Calculated properties

| Formula | Space group | System | Theory | Remark | Result | measured |
|---|---|---|---|---|---|---|
| ordered SnS1.5Se0.5 | No. 156 | +3% biaxial strain in the (0001) plane, other dimensions held | r2SCAN+D3(BJ) | doubtful | harmonic mean of the directional hole effective masses 0.585 m_e | - |
| Rb2SnH5F | No. 107 | +1.5% uniaxial strain along [100] | HSE | - | cell length c 9.154 Å; calculated density 3.195 g/cm³; ⟨d_NN⟩ 2.125 Å; shortest F–neighbor distance in the first coordination shell 2.175 Å; longest F–neighbour distance in the first coordination sphere 2.175 Å; mean transverse normal strain -0.451 % | - |
| barium copper selenide BaCu4Se3 | No. 63 | +1.5% biaxial strain in the (100) plane | SevenNet-0 (machine-learned potential) | - | volume per atom 20.8 Å^3/atom | - |
| CsRbNa2Cd2O4 | No. 5 | +2.4% biaxial strain in the (001) plane | GGA-PBEsol | - | electron band mass 0.30 m_e | - |
| La2CoGa8 | P4/mmm | - | GGA-PBEsol | - | DOS within ~0.4 eV of E_F 0.404 states/eV per atom | - |
| TiOBr | No. 59 | - | r2SCAN+rVV10 | - | lattice parameter a 3.363 Å; cell length b 4.007 Å; cell length c 7.956 Å; calculated density 4.454 g/cm³; ⟨d_NN⟩ 2.195 Å | a = 3.485 Å (short in-plane axis, on the paper's own axes), density = 4.22 g/cm³ (293 K, pycnometry) |
| C22H12N2O2S | No. 2 | at 4 GPa | DSH | - | theoretical E_g^dir 1.627 eV | - |
| Mg4Zn3CdSe8 | C2 | - | HSEsol | - | theoretical E_g^dir 2.698 eV | - |
| InB3P3As | No. 8 | -1% biaxial strain in the (001) plane | GFN1-xTB (tight binding) | - | DOS within ~0.2 eV of E_F 0.049 states/eV per atom | - |
| palladium sulfide PdS | No. 194 | - | LDA | - | volume per atom 15.4 Å^3/atom | PdS (P42/m): volume = 17.08 Å³/atom (diffraction) |
| Fe-Co compound Fe2Co | No. 164 | +2.4% biaxial strain in the (0001) plane | r²SCAN | - | volume per atom 11.9 Å^3/atom | - |
| Ta2FeCo2 | Immm | - | GGA-PBEsol | - | DOS within ~0.2 eV of E_F 0.968 states/eV per atom; spin polarization P close to the Fermi level -1.63 %; largest single-site spin moment (m_max) 1.655 μ_B | - |
| Ir-Co compound Ir3Co4 | No. 71 | at 6 GPa | GGA-PBEsol | - | lattice parameter a 2.592 Å; cell length b 3.519 Å; cell length c 17.91 Å; calculated density 16.52 g/cm³; ⟨d_NN⟩ 2.511 Å; shortest Co–neighbor distance in the first coordination shell 2.490 Å | - |
| Na2Zn3Cd5P2As4 | Fmm2 | - | r²SCAN | - | formation energy from the elements -0.21 eV atom⁻¹ | - |
| Nb-W-Pd compound NbWPd8 | No. 83 | - | SCAN | - | volume per atom 14.9 Å^3/atom | - |
| Cu3Te6BrCl2 | No. 1 | - | PET-OMat-S (machine-learned potential) | - | lowest Γ-point phonon frequency excluding acoustic modes (imaginary reported as negative) 39.86 cm⁻¹ | - |
| SrYAuS3 | P21/m | - | revM11 | - | theoretical E_g^dir 5.602 eV | - |
| Ti-Pt-Al compound Ti4PtAl5 | No. 123 | - | PET-OMat-S (machine-learned potential) | without LO-TO splitting | ω_max(Γ) 318 cm⁻¹ | - |
| ordered Ge0.5Si0.5O2 | No. 5 | - | GGA-PBEsol | - | formation energy from the elements -2.27 eV atom⁻¹ | - |
| A15 Nb | - | - | GGA-PBEsol | - | volume per atom 17.9 Å^3/atom | Nb (Im-3m): volume = 18.56 Å³/atom (diffraction) |
| tungsten arsenide W5As4 | No. 87 | - | PET-OMAD-S (machine-learned potential) | - | elastic modulus C44 103.4 GPa; VRH Poisson's ratio 0.276; polycrystalline longitudinal sound velocity 4.706 km/s; transverse sound velocity v_t of the polycrystalline aggregate 2.617 km/s; Θ_D (elastic) 339.8 K | - |
| L12 VCo3 | - | +1.6% biaxial strain in the (001) plane | GGA-PBEsol | - | DOS within ~0.2 eV of E_F 0.867 states/eV per atom; mean Fermi speed 2.734 10⁵ m/s; E(ε) − E(0) 7.396 meV/atom; ⟨σ_∥⟩ (tension positive) 6.807 GPa | - |
| Ta-Mo compound Ta4Mo3 | No. 12 | +1% biaxial strain in the (001) plane, other dimensions held | MACE-MPA-0 (machine-learned potential) | - | E(ε) − E(0) 6.067 meV/atom; ⟨σ_∥⟩ (tension positive) 5.533 GPa | - |
| Ti2ZnGa | P4/mmm | +1.2% biaxial strain in the (001) plane | r²SCAN | - | volume per atom 15.4 Å^3/atom | - |
| cesium europium telluride CsEuTe2 | No. 194 | -2.4% uniaxial strain along [0001] | r²SCAN | - | DOS within ~0.2 eV of E_F 0.749 states/eV per atom; spin polarization P close to the Fermi level 78.77 %; largest single-site spin moment (m_max) 6.287 μ_B; E(ε) − E(0) 2.312 meV/atom; uniaxial stress σ (positive in tension) -0.640 GPa | - |
| Hf3Pb | Cmcm | on the lattice of Hf3Sn | GGA-PBEsol | - | theoretical E_gap 0.00 eV | - |
| NaPuCO5 | No. 194 | +3.6% biaxial strain in the (11-20) plane | r²SCAN | - | theoretical E_gap 1.98 eV | - |
| Ba2InTe4 | P21/m | +1% biaxial strain in the (001) plane | GGA-PBEsol | - | DOS within ~0.4 eV of E_F 0.086 states/eV per atom; E(ε) − E(0) 1.060 meV/atom; ⟨σ_∥⟩ (tension positive) 0.484 GPa | - |
| Au-Hg-Ga compound AuHgGa2 | No. 63 | - | LDA | doubtful: it includes the strain energy of another functional's geometry | formation energy from the elements -0.20 eV atom⁻¹ | - |
| barium zinc oxide Ba2ZnO3 | No. 71 | -1% uniaxial strain along [100] | MGGAC | doubtful | harmonic mean of the directional hole effective masses 1.728 m_e | - |
| Co-Pt-Cu compound Co3Pt4Cu5 | No. 156 | +1.5% uniaxial strain along [11-20] | GGA-PBEsol | - | theoretical E_gap 0.00 eV | - |
| lithium iron boride LiFe2B2 | No. 139 | on the lattice of MgFe2B2 | r²SCAN | - | magnetization M 0.00 μB/atom | - |